First-principles data

At the DFT-PBEsol level, hexagonal ScS (space group P63/mmc, hexagonal) shows a formation energy of -1.95 eV per atom. As measured, ScS (Fm-3m) has a formation enthalpy of -413 kJ/mol (powder, 298 K, mass-loss Knudsen effusion).
At the BEEF-vdW level, monoclinic Ba2Ag5BiSe5S (space group Cm, monoclinic) shows a volume of 27.2 Å³ per atom.
At the DFT-HSE06 level, trigonal BaBi2O6 (space group P-31m, trigonal) shows a calculated band gap of 2.96 eV. When it is measured, the optical gap is 1.93 eV (diffuse reflectance).
According to DFT (LDA), monoclinic AlInP2 (space group Cm, monoclinic) has an energy of mixing from InP and AlP in the P63mc structure of 13.73 meV/atom.